DFT results

Hg2GeTe4 (I-4)
functional: HSEsol
V/N: 31.8 Å3/atom

orthorhombic KLaTi2O6 (Imm2, orthorhombic)
functional: TPSS
remark: doubtful: it includes the strain energy of another functional's geometry
heat of formation: -3.07 eV/atom

chalcopyrite AgAlS2 (I-42d, tetragonal)
functional: r2SCAN
calculated min. direct gap: 2.518 eV
experiment: band gap = 3.13 eV (single crystal, room-temperature gap)

monoclinic ordered Ta0.5Nb0.5As2 (Cm, monoclinic), +3% axial strain in the [001] direction
functional: PBEsol
lowest Γ-point phonon frequency excluding acoustic modes (imaginary reported as negative): 121.6 1/cm

tetragonal Ta2RuNi (P4/mmm, tetragonal)
functional: PET-OMat-S (machine-learned potential)
lowest Γ-point phonon frequency excluding acoustic modes (imaginary reported as negative): 86.23 1/cm

2H-WSe2 (P63/mmc, hexagonal), +1% axial strain in the [11-20] direction
functional: GFN1-xTB (tight binding)
strain energy per atom: 1.021 meV per atom
uniaxial tensile stress (negative in compression): 1.708 GPa

BaGaH5 (F-43m)
functional: HSE06
calculated min. direct gap: 3.721 eV

Ti5Te (Cmmm)
functional: HSE06
bulk modulus K: 122 GPa

C54 TiSi2 (Fddd, orthorhombic), +2.4% axial strain in the [001] direction
functional: PBEsol
ρ(300 K): 11.6 μΩ-cm
experiment: unstrained TiSi2 (C54, Fddd): resistivity = 15 μΩ cm

tetragonal LuIn2Al (P4/mmm, tetragonal)
functional: HSE06
heat of formation: -0.37 eV/atom

triclinic MoN2F4 (P-1, triclinic), -1.6% axial strain in the [100] direction
functional: HSE06
net magnetization: 0.29 μB/atom

tetragonal Li5AgSb2O8 (P-4, tetragonal)
functional: PBEsol
remark: doubtful: the cell and its end members may not have kept one structure
ΔH_mix relative to Ag3SbO4 (P-43n) and Li3SbO4 (P-43n): 12.02 meV per atom